{"compound": "quadruple perovskite CaCu₃Fe₄O₁₂", "space_group": "#204", "method": "r2SCANh", "magnetization M [μB/atom]": 0.7}
{"compound": "CoNi3Ge3Sb", "space_group": "Pm", "method": "r2SCAN", "crystallographic density Dx [g/cc]": 8.43, "E_coh per atom [eV per atom]": 4.28, "DOS at the Fermi level [per eV per atom]": 0.41}
{"compound": "Ta2Co", "space_group": "Fd-3m", "method": "r2SCAN", "remark": "the magnetic order is undecided", "largest local moment [μB]": 1.31, "magnetization [T]": 0.42, "spin polarization ratio at the Fermi energy (absolute value) [%]": 2}
{"compound": "PbMnO₃ (lead manganite)", "space_group": "#1", "method": "r2SCAN+rVV10", "average volume per atom [Å³ per atom]": 14}
{"compound": "ZrTaP₂", "space_group": "#194", "method": "r2SCAN", "G [GPa]": 109, "Young's modulus (Y) [GPa]": 269}
{"compound": "La₂MnVO₆", "space_group": "#148", "method": "r2SCAN+U", "magnetization M [μB/atom]": 0.6}
{"compound": "NiMo₂O₇", "space_group": "#4", "method": "r2SCAN", "average volume per atom [Å³ per atom]": 11}
{"compound": "SnVCl₈", "space_group": "#10", "method": "r2SCAN+U+rVV10", "magnetization M [μB/atom]": 0.0}
{"compound": "Y₃AsTe₂Cl₂", "space_group": "#65", "method": "HSE06", "calculated bandgap [eV]": 0.9}
{"compound": "Fe₂O₃ (ferric oxide)", "space_group": "#2", "method": "r2SCAN+U", "crystallographic density Dx [g/cc]": 4.82, "signed distance to the hull of all other phases (positive above) [meV/atom]": 68, "observed": "Fe2O3 (R-3c): density 5.1 g/cm³ (293 K)"}
{"compound": "potarite (PdHg)", "method": "r2SCAN", "magnetization M [μB/atom]": 0.0}
{"compound": "La2Ni3Si5", "space_group": "Ibam", "method": "r2SCAN", "crystallographic density Dx [g/cc]": 6.06, "signed distance to the hull of all other phases (positive above) [meV/atom]": -5, "E_coh per atom [eV per atom]": 5.28, "DOS at the Fermi level [per eV per atom]": 0.30}
{"compound": "AgS", "space_group": "P-3m1", "method": "r2SCAN+D4", "ΔHf [eV per atom]": 0.0}
{"compound": "Dy₃ScS₄", "space_group": "#123", "method": "r2SCAN", "ΔHf [eV per atom]": -2.2}
{"compound": "TiNBr (titanium nitride bromide)", "space_group": "#59", "method": "PBE", "average volume per atom [Å³ per atom]": 21, "observed": "volume 18.26 Å³/atom (diffraction)"}
{"compound": "Ag₂CuF₄", "space_group": "#14", "method": "PBE", "average volume per atom [Å³ per atom]": 15}